DFT results

At the GGA-PBEsol level, Mn2OTe [Pmm2] shows a Fermi-surface average of v_F of 3.109 10⁵ m/s and a largest local spin magnetic moment μ_spin of 3.516 Bohr magnetons. At the GGA-PBE level, Hg2STe [P-4m2] shows an atomic volume of 31.8 Å³ per atom. At the r2SCAN+rVV10 level, tetragonal Bi2Pd shows a DOS within ~0.2 eV of E_F of 0.396 states/eV per atom and a Fermi-surface average of v_F of 8.848 10⁵ m/s. At the r²SCAN level, Ca3Ru2S7 [C2/m] (1 GPa) shows an atomic volume of 20.2 Å³ per atom. When TlI (Pm-3m) is measured, the volume is 36.99 Å³/atom (diffraction). At the PET-OMat-S (machine-learned potential) level, cubic thallium(I) iodide shows an atomic volume of 39.4 Å³ per atom. According to SevenNet-l3i5 (machine-learned potential), Ba2TiMnO6 [P4/mmm] (remark: not the ground state) has a compression modulus of 147 GPa. At the GGA-PBE level, infinite-layer CaCuO2 (under biaxial strain of -1.5% in the (100) plane) shows an atomic volume of 11.9 Å³ per atom. At the r²SCAN level, PbSi4Ge5 [I-4m2] shows an atomic volume of 23.1 Å³ per atom. At the PW91 level, TaWS4 [P-6m2] shows a DOS within ~0.2 eV of E_F of 0.384 states/eV per atom. According to GGA-PBEsol, In4P2AsSb [Pmm2] has an a of 4.301 Å, a b lattice parameter of 8.626 Å, a unit-cell edge length c of 6.092 Å, a crystal density of 5.274 g cm⁻³ and a mean nearest-neighbor separation of 2.608 Å. At the r²SCAN level, CdHgZnSe3 [C222] (remark: doubtful: it includes the strain energy of another functional's geometry) shows a configurational energy (Imm2 ordering taken as zero) of -0.307 meV atom⁻¹. According to GGA-PBEsol, ordered W0.75Mo0.25O3 [I4mm] (3 GPa) (remark: doubtful) has an effective mass of electrons of 0.23 m_0.